Computed values

At the PBEsol level, body-centered tetragonal indium shows an average volume per atom of 25.6 Å³/atom. When In (I4/mmm) is measured, the volume is 26.14 Å³/atom (diffraction). At the PBE level, LiNbO3-type magnesium metasilicate shows an average volume per atom of 8.7 Å³/atom. Experimentally, MgSiO3 (Pbca) has a volume of 10.43 Å³/atom (diffraction). At the LDA level, Cd6Hg2SeSTe6 (R3m) shows an average volume per atom of 31.3 Å³/atom. At the PBEsol level, CaCo2P2 (calcium cobalt phosphide) (I4/mmm) shows an average volume per atom of 13.6 Å³/atom.